DFT results

crystal & space group & case & functional & remark & result & measured \\
\hline
TaNb$_2$VC$_4$ (tantalum niobium vanadium carbide) & P3m1 & in the unit cell of TaNb$_2$SiC$_4$ & BEEF-vdW & - & electronic density of states near the Fermi level (within about 0.2 eV) 0.426 states/eV per atom & - \\
HgHCl & P1 & - & r2SCAN+D3(BJ) & - & heat of formation -0.41 eV/atom & - \\
Ga3Al2N2As3 & R3m & - & DFT-PBEsol & - & V/N 17.9 Å3/atom & - \\
NbSi$_4$C$_5$ & I$\bar{4}$m2 & - & PET-OMAD-S (machine-learned potential) & without LO-TO splitting & highest-frequency Γ mode without LO–TO splitting 850 cm-1 & - \\
Pt2NiZn & Cmmm & - & PET-OMat-S (machine-learned potential) & - & heat of formation -0.33 eV/atom & - \\
Nb$_2$S$_3$O & Pm & - & HSE06+D3(BJ) & - & V/N 17.4 Å3/atom & - \\
CaScP (calcium scandium phosphide) & P4/nmm & - & DFT-r2SCAN & - & bulk resistivity × MFP, c direction 46.38 10⁻¹⁶ Ω m² & - \\
wurtzite cadmium telluride & - & - & DFT (LDA) & - & calculated direct band gap 0.749 eV & CdTe (P63mc): band gap 1.47 eV (film, UV-Vis absorption) \\
AgAuCuPSe4 & I-4 & - & MS-PBEl & - & V/N 23.3 Å3/atom & - \\
InBiO$_2$ (indium bismuth oxide) & R$\bar{3}$m & - & DFT-HSE06 & - & wavenumber of the lowest-lying optical phonon at the Brillouin zone centre (negative if imaginary) 57.51 cm-1 & - \\
ZrNbGe & I4/mmm & - & PET-OMat-S (machine-learned potential) & - & V/N 18.8 Å3/atom & - \\
Ag$_2$CdSiTe$_4$ & I$\bar{4}$2m & - & MACE-MPA-0 (machine-learned potential) & - & single-crystal elastic constant C44 16.47 GPa; polycrystalline Poisson's ratio ν (Hill average) 0.351; aggregate compressional wave velocity V$_P$ 3.122 km/s; v$_t$ (polycrystal) 1.494 km/s; θ$_D$ from elastic constants 156.4 K & - \\
Ca2PdAl3 & R-3m & - & DFT-r2SCAN & - & room-temperature resistivity 14.9 micro-ohm cm & - \\
zinc-blende gallium(III) nitride & F$\bar{4}$3m & - & DFT-r2SCAN & - & calculated E$_{gap}$ 2.12 eV & band gap 3.23 eV (zincblende, direct, modulated photoreflectance) \\
Ga3AlP2Sb2 & Cmm2 & +3% uniaxial strain along [001] & SevenNet-0 (machine-learned potential) & - & wavenumber of the lowest-lying optical phonon at the Brillouin zone centre (negative if imaginary) 61.77 cm-1 & - \\
intermetallic LaNiZn & P4/nmm & in the unit cell of LaNiAl & DFT-HSE06 & - & calculated E$_{gap}$ 0.00 eV & - \\
Ba3Ga4O9 & R-3m & - & r2SCAN+rVV10 & - & electron band mass 0.26 m0 & - \\
TaAsSe & Pbcm & - & DFT-PBEsol & without LO-TO splitting & highest-frequency Γ mode without LO–TO splitting 304 cm-1 & - \\
Mg$_3$ZnS$_2$Se$_2$ & R3m & - & DFT-PBEsol & - & V/N 23.4 Å3/atom & - \\
intermetallic Ta$_2$W$_3$Ti$_4$ & P$\bar{3}$m1 & - & DFT-r2SCAN & - & mass density 12.32 g/cm^3; avg. NN distance r$_{NN}$ 2.665 Å; lattice parameter along the a axis 4.598 Å; c-axis lattice parameter 8.134 Å; average nearest-neighbor distance at the 8-coordinate Ti site 2.792 Å & - \\
Na$_5$H$_4$Cl & Immm & - & SevenNet-0 (machine-learned potential) & without LO-TO splitting & highest-frequency Γ mode without LO–TO splitting 751 cm-1 & - \\
Mg$_2$CdZn$_2$Se$_5$ (magnesium cadmium zinc selenide) & R3m & +1% equibiaxial strain in (0001) & DFT-r2SCAN & - & static dielectric constant κ 8.7 & - \\
WTa$_{5}$CN$_{5}$ & #156 & - & BEEF-vdW & - & V/N 11.0 Å3/atom & - \\
SrBi$_2$O$_6$ (strontium bismuth oxide) & P$\bar{3}$1m & - & DFT-r2SCAN & - & heat of formation -1.49 eV/atom & - \\